Simulation summary

We ran EAM (force field) on Mo$_2$W in Fmmm, orthorhombic ([010] axis strained uniaxially by +1%) and found that its V/N is 16 Å^3/atom.
We ran optB88-vdW on iron phosphorus trisulfide in C2/m, monoclinic (remark: not the ground state) and found that its net spin moment is 0.0 Bohr magnetons per atom.
When PZT 50/50 in P4/mmm, tetragonal is calculated with DFT-PBE (remark: doubtful), the hole effective mass m$_h$* harmonically averaged over directions is 0.468 m_0.
When Hg$_6$SeS$_2$Te$_3$ in P31m, trigonal is calculated with PBE+D3(BJ), the wavenumber of the lowest-lying optical phonon at the Brillouin zone centre (negative if imaginary) is 11.11 1/cm.
We ran DFT-PBEsol on Cd$_4$Mg$_3$SeTe$_6$ in Cm, monoclinic (ε$_{biax}$ = +1% in the (001) plane) and found that its elastic strain energy is 0.883 meV/atom and its average in-plane stress (tensile positive) is 0.482 GPa.
When hexagonal zinc selenide is calculated with GW (G0W0 from PBE), the theoretical energy band gap is 2.4 eV. As measured, it has a band gap of 2.8 eV (wurtzite, 300 K, direct).
We ran DFT-PBEsol on HZO in Pc, monoclinic and found that its unit cell dimension a is 5.047 Å, its b is 5.026 Å, its unit-cell parameter c is 5.231 Å, its density is 8.351 g cm⁻³, its average distance from each atom to its closest neighbor is 2.060 Å and its lattice parameter β (conventional cell) is 90.19 deg.
When ZrS2 in P42/nmc is calculated with DFT-r2SCAN, the wavenumber of the lowest-lying optical phonon at the Brillouin zone centre (negative if imaginary) is -72.36 1/cm.
When CdMnTe2 in P-3m1 is calculated with DFT-PBEsol, the net spin moment is 1.2 Bohr magnetons per atom.
We ran DFT-PBEsol on B2 AlPd in Pm-3m (-1.6% uniaxial strain along [110]) and found that its V/N is 14 Å^3/atom.
When a 2D sheet of tantalum disulfide (ε$_{biax}$ = +0.8% in plane) is calculated with DFT (LDA), the work function Φ is 5.3 eV.
We ran GFN1-xTB (tight binding) on AlB$_7$As$_8$ in Imm2, orthorhombic and found that its V/N is 17 Å^3/atom.
When Na4BaS2Br2 in P4/mmm (on the lattice of Na4BaS2I2) is calculated with HSE06@PBE, the theoretical direct band gap is 3.042 eV.
We ran DFT-PBEsol on Sn$_2$Pd$_2$TiZr in P$\bar{4}$m2, tetragonal and found that its E$_{form}$ is -0.7 eV per atom.
We ran GW (G0W0 from PBE) on tausonite (STO) ([110] axis strained uniaxially by +1%) and found that its theoretical direct band gap is 3.591 eV. In the lab, unstrained SrTiO3 (cubic perovskite, Pm-3m) shows a smallest direct gap of 3.75 eV (Γ-Γ).
We ran r2SCAN+rVV10 on Nb$_2$ZrHfN$_4$ in Pmm2, orthorhombic (ε$_{biax}$ = +1% in the (001) plane) and found that its theoretical energy band gap is 0.0 eV.
We ran DFT-PBEsol on rock-salt SrS in Fm-3m (+1% uniaxial strain along [001]) and found that its hole effective mass m$_h$* harmonically averaged over directions is 0.502 m_0, its elastic strain energy is 0.908 meV/atom and its axial stress under uniaxial loading (tensile positive) is 1.087 GPa.
When L10 FeNi ([100] axis strained uniaxially by +0.5%) is calculated with optB88-vdW, the net spin moment is 1.6 Bohr magnetons per atom. In experiments on unstrained FeNi (alloy, Fm-3m), the saturation moment per atom is 1.64 μB (magnetic induction).
When Sn$_3$S$_5$Se in P3m1, trigonal (ε$_{biax}$ = -0.75% in the (0001) plane) is calculated with PBE+D3(BJ), the strain along the (0001) plane normal is 0.667 %.
We ran DFT-r2SCAN on titanium orthosilicate in Cmmm, orthorhombic and found that its conduction-band effective mass is 0.87 m_0.
We ran DFT-PBE on Sc$_3$InO$_6$ in Cm, monoclinic and found that its conduction-band effective mass is 0.55 m_0.
We ran AM05 on Y3CF5 in P-62m and found that its theoretical energy band gap is 1.1 eV.
We ran LDA+U on Sn$_2$SbVO$_6$ in Amm2, orthorhombic and found that its hole effective mass m$_h$* harmonically averaged over directions is 1.438 m_0.
When HfO2 in P42/nmc (at 20 GPa) is calculated with HSE06@PBE, the theoretical direct band gap is 6.542 eV. When HfO2 (monoclinic, P21/c) at ambient pressure is measured, the smallest direct gap is 5.61 eV (powder, 300 K, diffuse reflectance).